Simulation summary

LDA gives Fe substituting for Ga (site 7 of 8) in Ga8Se5S3 in P3m1 (1 in 24) (remark: doubtful: the moment doesn't fit the electron count, so bands are partly filled on this k-mesh) a computed gap between filled and empty levels of 0.000 eV.

PBEsol predicts that neutral Cu in an interstitial position in α-cristobalite silicon dioxide (24-site supercell) has a largest shift of a host atom of 0.056 Å.

r2SCAN gives a neutral Al vacancy (next to 1 As, 2 P and 1 Sb) in Al5PAs3Sb in P1 (30-atom cell, from the pure elements) a defect formation energy of 4.18 eV.

PBE+D3(BJ) gives MoReS4 in Pmma a density of states within about 0.4 eV of the Fermi level of 0.418 states/eV per atom.

SevenNet-0 (machine-learned potential) predicts that Ge2BiSbSe5 in Cm has a volume of 28.4 Å³ per atom.

PET-OMAD-S (machine-learned potential) gives Ti₃MoSi₂C₆ in C2 (remark: without LO-TO splitting) a top optical phonon of 736 cm⁻¹.

r2SCAN predicts that NiFe (100) in C2/m (thickness t = 4.1 Å) has a net moment of 1.84 μB per atom.

PBEsol predicts that an In substitutional on Si (site 5 of 5) in PbGeSi₁₄ in P4̄2m (substituted fraction x = 1/28) (remark: doubtful) has a net spin moment of the cell of 0.003 μB and a largest spin moment on one atom of 0.000 μB.

r2SCAN predicts that the (110) facet of gallium(III) phosphide (GaP) (thickness t = 5.8 Å) (remark: doubtful: it includes the strain energy of another functional's geometry) has a surface energy of 0.97 J/m². When it is measured, the surface energy is 1.9 J/m² (zinc-blende, (110) face).

MACE-MPA-0 (machine-learned potential) gives the (010) surface of PdNiSi2 in P21/m (10.1 Å film) a surface energy of 1.57 J/m².

BLYP predicts that B2 AlRu (110) in Pm3̄m (thickness t = 6.3 Å) (remark: doubtful: it includes the strain energy of another functional's geometry) has a surface energy of 1.49 J/m².

PBE predicts that CoNiSi4 in C2/m has a density of states within about 0.4 eV of the Fermi level of 0.185 states/eV per atom.

LDA predicts that hawleyite (cadmium(II) sulfide) has a bulk modulus of 64 GPa. In experiments on CdS (P63mc), the bulk modulus is 62 GPa.

PET-OMat-S (machine-learned potential) gives a neutral N vacancy (site 4 of 4) in Ti5Nb2N7 in C2/m (42-atom cell, from the pure elements) a defect formation energy of 2.16 eV.

HSE06 predicts that Ge substituting for Ga (site 1 of 2) in AlInGa2S6 in R3 (1 in 6) (remark: doubtful) has a net spin moment of the cell of 0.500 μB and a largest spin moment on one atom of 0.110 μB.

PBE predicts that Zn₄Te₂SeS in P4̄2m has a bulk modulus of 52 GPa.

LDA predicts that Ga₂AlAs₃ in I4̄m2 has a volume of 22.3 Å³ per atom.

r2SCAN gives rock-salt yttrium antimonide (001) (thickness t = 18.6 Å) a density of states within about 0.2 eV of the Fermi level of 0.078 states/eV per atom.

PBEsol+U predicts that NaLi₃Cu₄O₄ in Imm2 (remark: doubtful: it includes the strain energy of another functional's geometry) has an energy of mixing from LiCuO and NaCuO in the I4/mmm structure of 47.35 meV/atom.

optB88-vdW predicts that HfTaSi (010) in Pnma (thickness t = 3.6 Å) has a computed band gap of 0.00 eV.

GFN1-xTB (tight binding) gives a neutral Nb vacancy defect in NbWSe₄ in P6̄m2 (54-site supercell) a density of states within about 0.4 eV of the Fermi level of 0.557 states/eV per atom.

PBEsol predicts that a neutral Al vacancy defect in Cu₂GaAlO₄ in C2/m (+2.4% biaxial (101̄0) strain, 32-atom supercell, elemental reference states) has a defect formation energy of 9.51 eV.

optB88-vdW gives an atomically thin sheet of alpha-germanium monosulfide (2-layer) an ionization potential of 4.92 eV. Experiment gives GeS (orthorhombic (GeS-type, Pnma)) an ionisation energy of 5.7 eV (photoemission).

PBEsol predicts that TaW₅Mo₂ in Pm has a density of states within about 0.4 eV of the Fermi level of 0.458 states/eV per atom.